Simulation summary

FeCoNi2 in Pmm2 (-1% uniaxial strain along [001]) was studied in GGA-PBE, where its distance from Ni to its farthest first-shell neighbor equals 2.564 Å and its mean strain normal to the load axis equals 0.291 %.
A free-standing 2D crystal of MnCdCl<sub>4</sub> (on the lattice of MgCdCl4) was studied in GGA-PBEsol, where its total magnetic moment per atom equals 0.8 μ_B/atom.
Within GGA-PBEsol, Pb2ZrNbO6 in P4mm (-1.2% biaxial strain in the (001) plane) is found to have a density of states N(E) averaged over approximately E<sub>F</sub> ± 0.2 eV of 0.273 states/eV per atom, an energy difference ΔE with respect to the unstrained lattice of 2.895 meV/atom and an average in-plane stress (tensile positive) of -2.549 GPa.
Within GGA-PBE, monoclinic NbSnSe<sub>2</sub>Te<sub>2</sub> in P2/m (on the lattice of NbPtSe2Te2) is found to have a mean nearest-neighbor separation of 2.679 Å and an average of the 6 shortest interatomic distances from the Sn site of 2.807 Å.
Within PET-OMAD-S (machine-learned potential), Sn3N4 in P31c is found to have a formation energy from the elements of 0.2 eV per atom.
hexagonal CuInO<sub>2</sub> in P6<sub>3</sub>/mmc (on the lattice of CuGaO2) was studied in GGA-PBEsol (remark: without LO-TO splitting), where its highest-frequency Γ mode without LO–TO splitting equals 921 cm^-1. In the lab, unstrained CuInO2 (3-layer polytype, R-3m) shows a highest zone-centre phonon of 678 cm⁻¹ (powder, Raman).
tetragonal PbHfO<sub>2</sub>S in P4/mmm was studied in GGA-PBEsol, where its lowest zone-center optical phonon frequency (negative if imaginary) equals -99.12 cm^-1.
HfFeH2 in Cmmm was studied in MACE-MPA-0 (machine-learned potential) (remark: without LO-TO splitting), where its highest-frequency Γ mode without LO–TO splitting equals 1462 cm^-1.
Within GGA-PBE, tetragonal ordered Sr<sub>0.5</sub>Ba<sub>0.5</sub>ZrO<sub>3</sub> in P4/mmm is found to have a cell volume per atom of 15 Å³ per atom.
rhombohedral ordered In<sub>0.75</sub>Al<sub>0.25</sub>P<sub>0.5</sub>Sb<sub>0.5</sub> in R3m (-0.5% uniaxial strain along [11-20]) was studied in GGA-PBEsol, where its lattice parameter a equals 4.307 Å, its length of lattice vector c equals 42.63 Å, its mass density equals 4.944 g/cc, its mean nearest-neighbor separation equals 2.607 Å, its min. Sb–1NN distance equals 2.668 Å and its distance from Sb to its farthest first-shell neighbor equals 2.784 Å.
FeCoPt in C2/m was studied in MACE-MPA-0 (machine-learned potential), where its formation energy from the elements equals -0.1 eV per atom.
Within HSE06@PBE, monoclinic ordered WS<sub>0.25</sub>Se<sub>1.75</sub> in Pm (+1% biaxial strain in the (001) plane) is found to have a calculated energy band gap of 1.2 eV.
Within r²SCAN, calcite-type FeBO<sub>3</sub> in R-3c (+0.8% uniaxial strain along [0001]) (remark: not the ground state) is found to have a cell volume per atom of 9 Å³ per atom. When unstrained FeBO3 (R-3c) is measured, the volume is 8.95 Å³/atom (diffraction).
Within GGA-PBE, monoclinic Ti<sub>7</sub>NiSi<sub>8</sub> in Cm (-4.5% biaxial strain in the (001) plane, other dimensions held) is found to have an energy difference ΔE with respect to the unstrained lattice of 71.58 meV/atom and an average in-plane stress (tensile positive) of -19.02 GPa.
Within GGA-PBEsol, 3C-SiC (+1.5% biaxial strain in the (111) plane) is found to have a directionally averaged hole effective mass (harmonic mean) of 0.511 m₀. In experiments on unstrained SiC (3C, F-43m), the hole mass is 0.45 m_e.
Within GGA-PBE, B2 LaMg (+0.5% biaxial strain in the (110) plane) is found to have a lowest zone-center optical phonon frequency (negative if imaginary) of 189.3 cm^-1.
hexagonal NbSiC<sub>2</sub> in P6<sub>3</sub>mc was studied in PET-OMat-S (machine-learned potential), where its formation energy from the elements equals 0.1 eV per atom.
Within GGA-PBE, alpha-Co in P6<sub>3</sub>/mmc (+2% uniaxial strain along [0001]) is found to have a density of states N(E) averaged over approximately E<sub>F</sub> ± 0.2 eV of 0.859 states/eV per atom, an average band velocity magnitude at E<sub>F</sub> of 3.773 10⁵ m/s, a spin polarization near E<sub>F</sub> of -66.39 % and a max. atomic spin moment m<sub>s</sub> of 1.690 μB. Measurements on unstrained Co (P63/mmc) find an ordered moment of 1.71 μB (powder, for Co).
cubic TiSiO<sub>4</sub> in F-43m was studied in PBE+U, where its electron band mass equals 4.39 m₀.
Within GGA-PBEsol, TlBiO3 in Pbcm is found to have a formation energy from the elements of -0.6 eV per atom.
A free-standing 2D crystal of Bi<sub>3</sub>SbTe<sub>6</sub> was studied in HSE, where its electron affinity equals 4.3 eV.
alpha-Si<sub>3</sub>N<sub>4</sub> (-3.6% biaxial strain in the (0001) plane, other dimensions held) was studied in GGA-PBEsol, where its energy difference ΔE with respect to the unstrained lattice equals 48.88 meV/atom and its average in-plane stress (tensile positive) equals -21.91 GPa.
CoCu2Al3 in Fmm2 (at 10 GPa) was studied in PW91, where its calculated energy band gap equals 0.0 eV.
α-quartz SiO<sub>2</sub> (-4.5% biaxial strain in the (0001) plane) was studied in MACE-MPA-0 (machine-learned potential), where its cell volume per atom equals 12 Å³ per atom. In the lab, unstrained SiO2 (P3121) shows a volume of 12.58 Å³/atom (diffraction).
Within GGA-PBE, TiSi in Cmmm is found to have a cell volume per atom of 15 Å³ per atom.
rhombohedral ordered AlP<sub>0.6</sub>As<sub>0.4</sub> in R3m was studied in PET-MAD-S 1.6 (machine-learned potential), where its isotropic shear modulus μ (Hill approximation) equals 44.26 GPa, its polycrystalline Young's modulus (Hill) equals 110.9 GPa, its C<sub>11</sub> equals 142.3 GPa, its C<sub>12</sub> equals 45.44 GPa, its C<sub>13</sub> equals 36.15 GPa and its C<sub>33</sub> equals 153.4 GPa.
Within GGA-PBE, rhombohedral RhCo in R-3m (+3% biaxial strain in the (0001) plane) is found to have a total magnetic moment per atom of 1.2 μ_B/atom.
orthorhombic EuPtAlZn<sub>2</sub> in Imm2 was studied in MACE-MPA-0 (machine-learned potential), where its bulk modulus equals 65 GPa.
Within rVV10, monoclinic GeSiN<sub>2</sub>O in Cc (+2% uniaxial strain along [010]) (remark: doubtful) is found to have a directionally averaged hole effective mass (harmonic mean) of 4.916 m₀.
Within optB88-vdW, cubic ZrO<sub>2</sub> is found to have a calculated direct band gap of 3.809 eV. When ZrO2 (monoclinic, P21/c) is measured, the smallest direct gap is 5.3 eV (electron energy loss spectroscopy).
Within PBE+D3(BJ), TiZr2TaSe8 in C2/m (-0.75% biaxial strain in the (100) plane) is found to have a distance from Se to its farthest first-shell neighbor of 2.660 Å and an out-of-plane strain normal to (100) of 0.306 %.
cubic CoCu in Fd-3m was studied in MEAM (force field), where its cell volume per atom equals 12 Å³ per atom.